rev-vdW-DF2 run on palladium(II) selenite (P2_1/m, no. 11), atomically thin sheet, 1 layer finished: electron affinity (EA) = 4.33 eV
PBEsol run on Cd2Hg8S8TeSe (Pm) finished: calculated electronic band gap = 0.00 eV
revPBE run on NiAg (P4/mmm, no. 123) finished: calculated electronic band gap = 0.00 eV
PBEsol run on GeSiO4 (P2_1, no. 4), neutral Si interstitial (Si_i), 24-atom cell finished: maximum host-atom displacement = 2.158 Å
TPSS run on MnGa4 (Im-3m, no. 229), neutral antisite Ga on the Mn sublattice (Ga_Mn), 30-atom cell finished: DOS within ~0.4 eV of E_F = 0.407 states/eV per atom, spin polarisation near the Fermi level = 6.00 %, M_tot per cell = 1.93 μ_B, largest single-site spin moment (m_max) = 1.347 μ_B
PBE run on TaNbC2 (R-3m, no. 166), (11-20) surface, 7.8 Å film finished: DOS within ~0.2 eV of E_F = 0.465 states/eV per atom
optB88-vdW run on Sn2Si3C4Ge (Cm, no. 8), neutral antisite Ge on the Si sublattice (Ge_Si) (next to 2 C), 30-atom cell, from the pure elements (remark: doubtful: it includes the strain energy of another functional's geometry) finished: defect formation energy = 0.86 eV
optB88-vdW run on orthorhombic ruthenium diboride, (100) surface, 4.3 Å film (remark: doubtful: it includes the strain energy of another functional's geometry) finished: specific surface energy = 2.91 J m-2
LDA run on CoAg (R-3m) finished: magnetic moment per atom = 0.85 Bohr magnetons per atom
MS2 run on Li2MnO2F (Cc, no. 9), (010) surface, 13.1 Å film finished: electron affinity (EA) = 3.43 eV
HSE06 run on Hf2PbSi (Pmn21), (100) surface, 7.9 Å film finished: calculated electronic band gap = 0.00 eV
PBEsol run on MoGeSi (I4mm, no. 107), (110) surface, 11.5 Å film finished: DOS within ~0.2 eV of E_F = 0.537 states/eV per atom
LAK run on silver(I) nitrite (Imm2, no. 44), atomically thin sheet, 2 layers finished: ionization potential (IP) = 6.74 eV
rVV10 run on SnCuO2 (P4mm), sheet, 2 layers finished: mean nearest-neighbour (NN) spacing = 2.039 Å, thickness d from the bottommost to the topmost atom = 6.017 Å, mean interlayer d-spacing = 4.441 Å
PBEsol run on Sr2TiSnO6 (Fm-3m, no. 225) (remark: doubtful: it includes the strain energy of another functional's geometry) finished: energy relative to the composition-weighted average of SrTiO3 and SrSnO3 in their Pm-3m forms = -2.596 meV/atom
LDA run on L12 Pt3Mn (Pm-3m), (111) surface, 9.1 Å film finished: DOS within ~0.2 eV of E_F = 1.047 states/eV per atom, spin polarisation near the Fermi level = 3.26 %, largest single-site spin moment (m_max) = 4.097 μ_B
TPSS run on InGa2Al2P5 (Pm, no. 6) (remark: doubtful) finished: electron effective mass = 0.36 m0
Stillinger-Weber (force field) run on Cd6SeS5 (Cm) finished: volume = 25.3 Å³ per atom
PBE run on CoNi2Cu3 (Pmmm), (110) surface, 4.1 Å film finished: specific surface energy = 1.65 J m-2
PET-OMAD-S (machine-learned potential) run on vanadium metal (Im-3m, no. 229) finished: volume = 12.9 Å³ per atom; vs expt.: volume = 13.73 Å³/atom (diffraction)
PBE run on BaHfAl4 (R3m, no. 160), neutral Hf vacancy (V_Hf), under +1% of biaxial strain in the (111) plane, 24-atom cell finished: DOS within ~0.4 eV of E_F = 0.626 states/eV per atom
r2SCAN run on InGaS3 (R3c, no. 161), neutral S interstitial (S_i), 30-atom cell, from the pure elements (remark: doubtful: it includes the strain energy of another functional's geometry) finished: defect formation energy = 0.89 eV
optB88-vdW run on HfZrSnSe6 (P312, no. 149), atomically thin sheet, 2 layers finished: ionization potential (IP) = 5.93 eV
RPBE run on LaIrSi3 (I4mm, no. 107), (100) surface, 6.4 Å film finished: DOS within ~0.2 eV of E_F = 0.366 states/eV per atom
RPBE run on In2PAs (P1, no. 1) (remark: doubtful: the gap is so narrow that the bands may be inverted) finished: electron effective mass = 0.02 m0
PBEsol run on TiCrH (Amm2, no. 38), (110) surface, 8.7 Å film (remark: doubtful) finished: specific surface energy = 2.54 J m-2
LDA run on TaNbO5 (Pmc2_1, no. 26), neutral antisite Nb on the Ta sublattice (Nb_Ta), 28-atom cell, from the pure elements finished: defect formation energy = 0.72 eV
rev-vdW-DF2 run on FePTe3 (C2/m, no. 12), atomically thin sheet, 1 layer (remark: doubtful: the gap is so narrow that the bands may be crossed or inverted) finished: calculated direct band gap = 0.197 eV
PBE+D3(BJ) run on InGaS2 (P6_3mc, no. 186), atomically thin sheet, 2 layers (remark: doubtful) finished: electron affinity (EA) = 4.26 eV
AM05 run on Si3C (P-4m2, no. 115), neutral antisite C on the Si sublattice (C_Si) (next to 2 C), under +1.2% of biaxial strain in the (001) plane, 32-atom cell finished: DOS within ~0.4 eV of E_F = 0.137 states/eV per atom
r2SCAN run on TaNbVN3 (P3m1, no. 156), substitutional Na on the Ta site (Na_Ta), 1 in 4 finished: DOS within ~0.4 eV of E_F = 0.322 states/eV per atom
PBEsol run on hcp elemental iron (P6_3/mmc, no. 194), (0001) surface, 7.7 Å film (remark: doubtful) finished: mean nearest-neighbour (NN) spacing = 2.327 Å, slab thickness between the outermost nuclei = 5.650 Å, closest atom–atom distance = 2.327 Å